Simulation summary

La₂Mn₂O₃Se₂(1 0 0) slab [I4/mmm], 6.0 Å film by DFT (r2SCAN) (remark: not the ground state) -> calculated band gap 0.00 eV; vs expt.: bulk La2Mn2O3Se2 (I4/mmm): optical gap 1.56 eV (single crystal, dark exciton)
RuPt(1 1 0) slab [P4/nmm], 7.6 Å film by r2SCAN+D3(BJ)-ATM -> density of states within about 0.2 eV of the Fermi level 1.121 states/eV per atom
La₂AuGa₇ [P4̄m2] by r2SCAN+SOC -> density of states within about 0.4 eV of the Fermi level 0.270 states/eV per atom
Al₂BAs₃(0 1 0) slab [Imm2], 5.7 Å film by LAK -> electron affinity 4.39 eV
ZrPtIn [F4̄3m] by DFT (PBEsol) -> lowest optical phonon at the zone centre (negative if imaginary) 143.2 cm⁻¹
Mn₃IrRhSe₈ [Cm] by hybrid DFT (HSE06) (remark: not the ground state) -> volume 22.5 Å³/atom
cadmium iodide (CdI₂) [P3̄m1], Cd-site Zn (site 3 of 3), 1 in 12 by HSE06+D3(BJ) (remark: doubtful: it includes the strain energy of another functional's geometry) -> substitution energy 0.33 eV
Sn₄SSe₇ [Cm] by rVV10 -> calculated smallest direct gap 0.413 eV
SrMnF₅ [C2/c] by DFT-LDA (remark: not the ground state) -> largest spin moment on one atom 3.604 μB
Ca₂Ir₄InGe₃ [P4̄m2] by PET-OMAD-S (machine-learned potential) -> energy of formation -0.54 eV/atom
La₂NiGa₆(1 1 1) slab [Fm3̄m], 15.3 Å film by DFT (r2SCAN) -> surface energy 1.16 J/m2
HfTi₄C₅(1 1 0) slab [I4/mmm], 4.4 Å film by optB88-vdW (remark: doubtful) -> density of states within about 0.2 eV of the Fermi level 0.161 states/eV per atom